Within HSE06+BSE, Bi2InO4F (C2/m) is found to have a R at 589 nm of 18.78 % and a refractive index at a wavelength of 589 nm of 2.530.

Within r²SCAN, NbNO5 (P4/nmm) is found to have a bulk modulus B0 of 146 GPa.

Within GGA-PBEsol, Ag3AlF8 (C222) (-2% uniaxial strain along [100]) is found to have a density of states within about 0.4 eV of the Fermi energy of 0.519 states/eV per atom, a ΔE vs. the undeformed cell of 0.828 meV atom⁻¹ and a uniaxial tensile stress (negative in compression) of -0.556 GPa.

V4O9 (Pnma) was studied in HISS (remark: doubtful), where its calculated band-gap energy equals 1.91 eV.

Within r²SCAN, Sc3Ti5N8 (R-3m) (uniaxial strain ∥ [1-100]: -1%) is found to have a lattice parameter a of 6.073 Å, a lattice parameter c of 15.07 Å, a volumetric mass density of 5.002 g cm⁻³, an average nearest-neighbor distance ⟨dNN⟩ of 2.135 Å, a shortest Sc–neighbor distance in the first coordination shell of 2.193 Å and a longest Sc bond length in the first coordination shell of 2.208 Å.

tristrontium tungstate (Sr3WO6) (C2/m) ((010) in-plane biaxial strain of -1%) was studied in SevenNet-l3i5 (machine-learned potential), where its ΔE vs. the undeformed cell equals 1.935 meV atom⁻¹ and its mean biaxial stress (tension positive) equals -2.037 GPa.

Within GGA-PBEsol, UBi2O6 (P-3m1) ((0001) in-plane biaxial strain of +1%) is found to have a volume per atom of 13.8 Å^3/atom.

Within r²SCAN, Mn2Co3Zn (P-3m1) is found to have a lattice parameter a of 4.061 Å, a lattice parameter c of 9.950 Å, a volumetric mass density of 8.228 g cm⁻³ and an average nearest-neighbor distance ⟨dNN⟩ of 2.472 Å.

Within DFT-LDA, MgHfBi (P4/nmm) is found to have a density of states within about 0.2 eV of the Fermi energy of 0.316 states/eV per atom.

Within r²SCAN, CuCoNiSn2 (P3m1) is found to have a ΔHf of 0.10 eV atom⁻¹.

Within HSE, Mg2CdH6 (Fm-3m) (on the lattice of Mg2FeH6) is found to have a calculated band-gap energy of 0.00 eV.

Within PET-MAD-S 1.6 (machine-learned potential), Ca3ScAu4 (P4/mmm) is found to have a bulk modulus B0 of 59 GPa.

RbK5P2 (P3m1) was studied in HSE, where its calculated lowest direct band-gap energy E_dir equals 0.861 eV.

Within r²SCAN, La2Cu3ZnSn4 (P-4m2) ((001) in-plane biaxial strain of +0.75%) is found to have a strain perpendicular to the (001) plane of -0.712 %.

Ta2NbSbO10 (Pm) ((010) in-plane biaxial strain of +1.5%) was studied in GGA-PBEsol, where its calculated band-gap energy equals 1.72 eV.

TlSe-type InGaSe2 (I4cm starting geometry) was studied in SCAN (remark: doubtful: it includes the strain energy of another functional's geometry), where its ΔHf equals -0.57 eV atom⁻¹.

MnAl6Sn2 (P-62m) was studied in r²SCAN, where its ΔHf equals 0.07 eV atom⁻¹.

MgHgZnS3 (P3m1) was studied in GW (G0W0@PBE), where its calculated lowest direct band-gap energy E_dir equals 1.579 eV.

Within rev-vdW-DF2, BaCu2Bi4 (Cmmm) is found to have a calculated band-gap energy of 0.00 eV.

Within DFT-LDA, silver aluminum selenide (AgAlSe2) (Amm2) is found to have a density of states within about 0.4 eV of the Fermi energy of 0.171 states/eV per atom.

Ti6IrS2 (P-62m) was studied in GGA-PBEsol, where its ΔHf equals -0.92 eV atom⁻¹.

ScHfP (P4/nmm) was studied in GGA-PBEsol, where its min. optical phonon freq. at Γ (imag. as negative) equals 113.8 cm^-1.

Within GGA-PBEsol, CoPt2 (Immm) (90° spiral magnetic order) is found to have an average nearest-neighbor distance ⟨dNN⟩ of 2.641 Å.

As measured, PdTe (P63/mmc) has a Debye temperature of 213 K (NiAs-type hexagonal, single crystal, calorimetric, low-temperature specific heat). kotulskite (palladium monotelluride) (P6_3/mmc) was studied in MACE-MPA-0 (machine-learned potential), where its second-order elastic constant C44 equals 14.84 GPa, its VRH Poisson's ratio equals 0.415, its longitudinal acoustic velocity (polycrystalline average) equals 3.542 km s⁻¹, its transverse elastic wave velocity in the polycrystal equals 1.349 km s⁻¹ and its elastic-constant Debye temperature TD equals 161.6 K.

Within r²SCAN, NiCu3O6 (Cmmm) is found to have a lattice parameter a of 7.137 Å, a cell length b of 9.493 Å, a lattice parameter c of 2.876 Å, a volumetric mass density of 5.885 g cm⁻³ and an average nearest-neighbor distance ⟨dNN⟩ of 1.847 Å.

Within GGA-PBEsol, Pb2CdSnTe4 (P4/mmm) (P4mm configuration, 57% heteroatomic pairs) is found to have a total energy minus that of the P4mm configuration in which 29% of pairs are unlike of 5.420 meV atom⁻¹.

Within PET-OMat-S (machine-learned potential), Ir12FeCo2 (I4/m) is found to have a second-order elastic constant C44 of 227.8 GPa, a VRH Poisson's ratio of 0.210, a longitudinal acoustic velocity (polycrystalline average) of 5.062 km s⁻¹, a transverse elastic wave velocity in the polycrystal of 3.066 km s⁻¹ and an elastic-constant Debye temperature TD of 420.4 K.

SrRuFeP2 (I-4m2) was studied in r²SCAN, where its lattice parameter a equals 3.910 Å, its lattice parameter c equals 11.44 Å, its volumetric mass density equals 5.820 g cm⁻³ and its average nearest-neighbor distance ⟨dNN⟩ equals 2.456 Å.

CdClI (P2_1/m) was studied in r²SCAN+rVV10, where its ΔHf equals -1.16 eV atom⁻¹.

LaRu2CP (Cmcm) was studied in SevenNet-0 (machine-learned potential), where its bulk modulus B0 equals 169 GPa.

Within GGA-PBEsol, Sc3AuIn2 (P4/mmm) is found to have a calculated band-gap energy of 0.00 eV.

Within vdW-DF-cx, SnMoS4 (Cm) is found to have a density of states within about 0.2 eV of the Fermi energy of 0.361 states/eV per atom.